Simulation summary

TlAgSe [Pnma, #62] was studied in DFT (PBEsol), where its volume equals 23.4 Å³/atom. Measurements on it find a volume of 25.11 Å³/atom (diffraction).